Compound, Symmetry, Case, lab value, Theory, Theoretical bandgap energy [eV]
BaSr₂CaS₄, "P2/m, #10", -, -, HSE06, 3.3
Hf3Si4C7, R3m, -, -, HLE17, 1.4
Zr₂SSe₃, "P1̄, #2", -, -, HSE06, 1.0
HfNb₂S₆, "P3̄1m, #162", -, -, r²SCAN+rVV10, 0.0
CuBOSe, "Cc, #9", -, -, HISS+SOC, 2.8
zinc metasilicate (ZnSiO₃), "P1̄, #2", -, -, HISS, 6.2
K₂PtSe₂, "Immm, #71", using the K₂PtS₂ cell parameters, -, LDA, 0.9
Ca2SnO4, Pbam, -, band gap 5.05 eV, MGGAC, 3.9
GaAl3N4, P3m1, "+1.5% uniaxial strain along [0001], other dimensions held", "Al0.75Ga0.25N (alloy, wurtzite, P63mc): band gap 5.25 eV (film, 300 K, deep-UV photoluminescence)", mBJ, 4.2
Ga₄P₃N, "R3m, #160", -, -, r2SCAN, 0.0
Pd₄Ni, "Fmmm, #69", -, -, HSE06, 0.0
PdAuSn, "F4̄3m, #216", -, -, HSE06, 0.0
Na₂Fe₂OTe₂, "I4/mmm, #139", using the Na₂Fe₂OSe₂ cell parameters, -, EV93, 0.0
Mg₄BeSe₂Te₃, "Imm2, #44", -, -, HSEsol, 2.8
Hf₃C, "Immm, #71", -, -, HISS, 0.0
Sr₂GaBiO₆, "C2/m, #12", using the Sr₂AuBiO₆ cell parameters, -, DD-PBE0+SOC, 2.3
Sc₃Pt₂Ga, "P4/mmm, #123", -, -, HSE06, 0.0
1T-niobium(IV) sulfide, -, -, "NbS2 (phase not stated): band gap 0 eV (a metal, no gap)", optB88-vdW, 0.0
Ba₄Se₃Te, "I4/mmm, #139", +1% uniaxial deformation along [110], -, mBEEF, 2.6
calcium metatantalate (CaTa₂O₆), "P4/mmm, #123", using the SrTa₂O₆ cell parameters, unstrained CaTa2O6 (phase not stated): band gap 4.0 eV, DD-RSH-CAM, 4.3
delafossite LaCuO₂, "R3̄m, #166", -2.4% (0001) biaxial strain, -, PBEsol, 2.5
CrVO4-type aluminium orthophosphate, -, -, AlPO4 (phase not stated): optical gap 8.1 eV, evGW@r²SCAN, 9.3
VAl, Pmma, -, -, rSCAN, 0.0
SnGeSe₄, "C2/m, #12", -, -, HSE06+D3(BJ), 0.8